First-principles data

crystal  symmetry  case  theory  result  experiment
diplatinum silicide  P6$_3$/mmc  under an applied pressure of 16 GPa  rev-vdW-DF2  volume 14.0 Å3/atom  Pt2Si (I4/mmm) at ambient pressure: volume = 15.49 Å³/atom (diffraction)
Al3B5N8  Pmm2  at 1 GPa  vdW-DF-cx  volume 9.6 Å3/atom  -
ordered Rb$_{0.5}$K$_{0.5}$AlH$_4$  Cmmm  -  GGA-PBEsol  theoretical density 2.180 g/cm³; average nearest-neighbor distance 1.899 Å; a-axis length 7.104 Å; unit cell dimension b 7.135 Å; cell length c 5.607 Å; H-site bond distance averaged over the first neighbor shell 1.761 Å  -
SnWO$_5$  Pmc2$_1$  under uniaxial strain of +1% in the [001] direction  GGA-PBEsol  ε$_s$ 8.6  -
CuGaSi$_2$O$_6$  C2/c  constrained to the CuAlSi$_2$O$_6$ lattice  LDA+U  calculated band gap 2.51 eV  -
BiGeSbTe4  -  2D form, uniaxial strain of +3% parallel to the shortest primitive vector  GGA-PBEsol  lateral strain ε$_{lat}$ (in-plane) -0.776 %  -
alpha-tin monoxide  P4/nmm  -  DFT-LDA  electronic DOS in a window of about ±0.2 eV centered on the Fermi energy 0.063 states/eV per atom  -
carbon  -  nanosheet, -2% in-plane uniaxial strain perpendicular to the shortest lattice vector  non-SCC DFTB+LJ (tight binding)  lowest zone-centre optic mode frequency (negative when imaginary) 829.9 cm^-1  -